Computed values

We ran DFT (r2SCAN) on BaPbHgO2Br2 (space group Cm, no. 8) (remark: without LO-TO splitting) and found that its highest Γ-point phonon frequency is 561 cm-1. When In3GaN2As2 (space group Cm) is calculated with DFT (PBEsol) (remark: without LO-TO splitting), the highest Γ-point phonon frequency is 531 cm-1. When Ba3OS2 (space group P-3m1, no. 164) (+1.6% uniaxial strain along [1-100]) is calculated with DFT (PBEsol) (remark: without LO-TO splitting), the highest Γ-point phonon frequency is 292 cm-1. We ran DFT (PBEsol) on chalcopyrite silver aluminium telluride (at 4 GPa) (remark: without LO-TO splitting) and found that its highest Γ-point phonon frequency is 338 cm-1. We ran DFT (PBEsol) on BaCdOTe (space group P63mc) (remark: without LO-TO splitting) and found that its highest Γ-point phonon frequency is 487 cm-1. We ran DFT (PBEsol) on Zr4Ga3Si5 (space group Cm, no. 8) (remark: without LO-TO splitting) and found that its highest Γ-point phonon frequency is 372 cm-1. We ran hybrid DFT (HSE06) on SnSi6C (space group P3m1, no. 156) (at 10 GPa) (remark: without LO-TO splitting) and found that its highest Γ-point phonon frequency is 656 cm-1. We ran DFT (r2SCAN) on Pb2HfSnO6 (space group Imm2, no. 44) (remark: without LO-TO splitting) and found that its highest Γ-point phonon frequency is 810 cm-1. When TiZrSn2As2 (space group P4mm) (on the lattice of TiZrSn2Sb2) is calculated with DFT (PBEsol) (remark: without LO-TO splitting), the highest Γ-point phonon frequency is 209 cm-1. We ran DFT (r2SCAN) on SrNiF6 (space group R-3m, no. 166) (-1.5% biaxial strain in the (11-20) plane) (remark: without LO-TO splitting) and found that its highest Γ-point phonon frequency is 645 cm-1. When Na3ZnF6 (space group R3, no. 146) (on the lattice of Na3HgF6) is calculated with DFT (r2SCAN) (remark: without LO-TO splitting), the highest Γ-point phonon frequency is 409 cm-1. When kawazulite (Bi2Te2Se) (+1.8% shear strain between [11-20] and [1-100]) is calculated with GFN1-xTB (tight binding) (remark: without LO-TO splitting), the highest Γ-point phonon frequency is 179 cm-1. Experiment gives unstrained Bi2Te2Se (R-3m) a highest zone-centre phonon of 154.7 cm⁻¹ (4 K, Raman scattering). When BiSBr (bismuth sulfide bromide) (space group P3m1, no. 156) is calculated with SevenNet-0+D3(BJ) (machine-learned potential) (remark: without LO-TO splitting), the highest Γ-point phonon frequency is 246 cm-1. When BiSBr (Pnma) is measured, the highest zone-centre phonon is 287 cm⁻¹ (at room temperature, by Raman spectroscopy, on crystals). We ran DFT (PBEsol) on Ga7N2P5 (space group R3m, no. 160) (remark: without LO-TO splitting) and found that its highest Γ-point phonon frequency is 609 cm-1. We ran DFT (PBEsol) on ordered Sn0.25Si0.75 (space group P-4m2, no. 115) (at 1 GPa) (remark: without LO-TO splitting) and found that its highest Γ-point phonon frequency is 462 cm-1. When ordered Mg0.2Cd0.8O (space group I4/m, no. 87) (+2% biaxial strain in the (100) plane, other dimensions held) is calculated with hybrid DFT (HSE06) (remark: without LO-TO splitting), the highest Γ-point phonon frequency is 431 cm-1.